Measurements on Co2FeAl (Fm-3m) find a saturation moment per atom of 1.35 μB (polycrystal, 4.2 K, SQUID magnetometry). At the r²SCAN level, L21 Co₂FeAl shows a magnetic moment of 1.25 μB per atom.
According to r²SCAN, the SrRhBi (100) surface (P2₁/c) has a work function of 2.86 eV.
At the r²SCAN level, Sc₆OsSb₂ (P6̄2m) shows a magnetic moment of 0.00 μB per atom.
At the TASK level, PHS₂ (Pna2₁) shows a theoretical excess of the least direct gap over the band gap in TASK of 0.04 eV.
According to Meep, on r2SCAN, A15 V3Si (Pm-3n) has a wire-grid extinction ratio at 365 nm of 35.3 dB and a wire-grid transmittance at 365 nm of 68 %.
At the r²SCAN level, the (100) surface of SrCu2S2 (I41/amd) shows an ionization energy of 4.60 eV.
According to HSE06, on the structure from r2SCANh, of the electrons alone, at long wavelengths, AlTa2O6 (P21/c) has a refractive index in HSE06 of 2.233 and a birefringence in HSE06 of 0.305.
At the r²SCAN level, Hf4NiIr (I422) (remark: the magnetic order is undecided) shows a magnetic moment of 0.08 μB per atom.
At the r²SCAN level, the ZrMo₇ (110) surface (Im3̄m) shows a surface energy of 2.76 J/m².
According to HSE06 with spin-orbit coupling where it matters, at 300 K, In₂GeS₄ (C2/m) has a density-of-states mass of the holes in HSE06 of 1.25 mₑ.
Experimentally, AgGaSeS (alloy, I-42d) has a band gap of 2.33 eV (nanostructure, UV-vis absorption edge extrapolation). At the HSE level, AgGaSeS (Cc) shows a theoretical band gap of 1.85 eV.
At the r²SCAN level, the ScFe₄Ga₄Al₄ (101) surface (I4/mmm) shows a surface energy of 1.65 J/m².